PrMgPt in P-62m, #189 by DFT (r2SCAN) -> atomic volume 23 Å3/atom [experiment: volume 22.48 Å³/atom (diffraction)]